With PBE, we obtain for rock-salt MgSe in Fm-3m a bulk modulus K of 61 GPa. In experiments on it, the bulk modulus is 62.8 GPa (powder, energy-dispersive X-ray diffraction under pressure).
Calculations on rock-salt rubidium iodide in Fm3̄m with PBEsol yield a volume of 48 Å³ per atom. Experiment gives it a volume of 49.47 Å³/atom (diffraction).
With LDA, we obtain for rhombohedral SiTaC₂ in R3̄m a DOS within ~0.2 eV of EF of 0.263 states/eV per atom, a Fermi-surface average of vF of 6.658 10⁵ m/s, a direction-averaged Drude plasma frequency of 5.806 eV, an ωp (basal plane) of 5.507 eV, a Drude plasma energy ħω_p along the c axis of 6.363 eV and a (ρλ)_avg over directions of 10.50 10⁻¹⁶ Ω m².
With PET-OMat-S (machine-learned potential), we obtain for calcite-type gallium borate a Voigt–Reuss–Hill shear modulus of 96.23 GPa, a VRH-averaged elastic modulus E of 244.4 GPa, a second-order elastic constant C11 of 399.8 GPa, a second-order elastic constant C12 of 141.3 GPa, a second-order elastic constant C13 of 81.64 GPa and a second-order elastic constant C33 of 248.6 GPa.
Calculations on CsCl-type PdCu (-1% axial strain in the [110] direction) with r2SCAN yield a lowest optical phonon frequency at Γ (imaginary shown as negative) of 209.7 1/cm.
Calculations on hcp titanium (at a pressure of 5 GPa) with PBEsol yield a second-order elastic constant C13 of 97.79 GPa, a second-order elastic constant C33 of 223.9 GPa, a second-order elastic constant C44 of 41.29 GPa, a Poisson's ratio νH in the Hill approximation of 0.348, a longitudinal sound speed in the polycrystalline material of 6.312 km s⁻¹ and a polycrystalline shear wave velocity of 3.044 km s⁻¹. In the lab, Ti (P63/mmc) at ambient pressure shows a C13 of 69.4 GPa (single crystal), a C44 of 46.7 GPa (single crystal, 300 K), a Poisson's ratio of 0.34 (>99% purity) and a longitudinal speed of sound of 6.07 km/s (polycrystal, 295 K). In the lab, Ti (hcp, P63/mmc) at ambient pressure shows a C33 of 183 GPa (single crystal, 298 K) and a transverse speed of sound of 3.039 km/s (polycrystal, textured rolled and annealed plate).
Calculations on tetragonal lead titanate in P4mm with PBEsol yield a cell length a of 3.872 Å, a crystal density of 8.031 g/cm³, an average distance from each atom to its closest neighbor of 1.998 Å, a smallest first-neighbour distance of titanium of 1.772 Å and a longest Ti bond length in the first coordination shell of 1.965 Å. Experimentally, it has a = 3.897 Å (tetragonal perovskite, ceramic, X-ray diffraction) and a density of 8.014 g/cm³ (perovskite, from unit-cell volume).
With PBEsol, we obtain for trigonal strontium gallium tin hydride (SrGaSnH) in P3m1 a volume of 21 Å³ per atom. In experiments on it, the volume is 22.59 Å³/atom (diffraction).
With PBEsol, we obtain for tetragonal Nb-Co-Al compound NbCo₂Al in P4/mmm (in the unit cell of NbRu₂Al) a DOS within ~0.2 eV of EF of 0.615 states/eV per atom, a Fermi-surface average of vF of 2.773 10⁵ m/s, a spin polarization near the Fermi level of 63.92 %, a maximum site-projected spin moment of 1.047 Bohr magnetons, a direction-averaged Drude plasma frequency of 3.550 eV and an ωp (basal plane) of 3.613 eV. When unstrained NbCo2Al (Fm-3m) is measured, the ordered moment is 0.67 μB (for Co).
With PET-OMAD-S (machine-learned potential), we obtain for cubic magnesium silver antimonide in F4̄3m (at a pressure of 3 GPa) a bulk modulus K of 76 GPa.
Calculations on Ru3Cu in P-6m2 with PBE yield a volume of 14 Å³ per atom.
Calculations on L11 PtCu in R-3m with LDA yield a DOS within ~0.2 eV of EF of 0.430 states/eV per atom and a Fermi-surface average of vF of 7.351 10⁵ m/s.